At the r2SCAN meta-GGA level, a neutral O vacancy in Zn2HfO4 (C2/m) shows a total magnetic moment difference (cell with one vacancy minus perfect cell) of 0.00 Bohr magnetons.

At the HSE06 hybrid DFT level, LuAl7C32N16H32Br24 (C2) shows a calculated band gap including spin-orbit coupling of 3.49 eV.

At the r2SCAN meta-GGA level, stannite SnMgCu₂S₄ shows an Eb (hydrogenic donor) of 24.2 meV, an effective donor Bohr radius aD of 29.7 Å and a static dielectric constant for point-charge screening of 10.0.

According to r²SCAN+rVV10, TlAsO₃ (R3̄) has an incompressibility of 43 GPa.

According to r2SCAN meta-GGA, BeB₂C₂ (Pmmn) has an incompressibility of 202 GPa.

At the r2SCAN meta-GGA level, MnCd₁₅Si₁₆N₃₂ (P1) (remark: the magnetic order is undecided) shows a total magnetic moment per atom of 0.08 μB/atom.

At the GW (G0W0@r²SCAN) level, X2-Y₂SiO₅ (start: r²SCAN) shows a calculated Eg of 7.31 eV. Measurements on it find an optical gap of 6.69 eV (8 K).

According to r²SCAN+U, α′-V₂NaO₅ has an enthalpy of formation of -2.42 eV per atom.

At the r2SCAN meta-GGA level, Pd₅BaAs₃ (Cmcm) shows a volumetric mass density of 8.69 g/cm3, a signed distance to the hull of all other phases (positive above) of -38 meV/atom, an atomization energy per atom of 4.14 eV per atom and an electronic DOS g(EF) of 0.39 per eV per atom.

According to r²SCAN+rVV10, the (001) surface of LiTl3O2 (C2/m) (against: GaAs) (remark: the crystal distorts in a learned potential) has a semilocal ionization energy of 4.50 eV and an electron affinity χ from a semilocal functional of 3.32 eV.

At the r2SCAN meta-GGA level, RuHfGe₂ (Pbam) shows a modulus of elasticity in shear of 89 GPa and a tensile modulus of 228 GPa.

At the r²SCAN+rVV10 level, a (001) slab of Pt₅Sc₆ (Immm) shows a surface energy γ of 1.46 J m⁻².

At the r2SCAN meta-GGA level, Ga₂PtBa₃ (C2/c) shows a modulus of elasticity in shear of 11 GPa and a tensile modulus of 31 GPa.

At the r²SCAN+rVV10 level, Y2(CN2)3 (R-3c) shows a cell volume per atom of 16.1 Å³/atom.

According to r2SCAN meta-GGA, a (110) slab of PrAsO (Imm2) has a surface energy γ of 0.78 J m⁻².

At the the study of a defect (r²SCAN+rVV10, against HSE06's band edges, with one trapped carrier's self-interaction removed) level, a N-for-Se substitution in TeSe₃O (P1) shows an energy of formation of the defect with the Fermi energy at the gap centre, in the growth limit that favours it of 2.70 eV.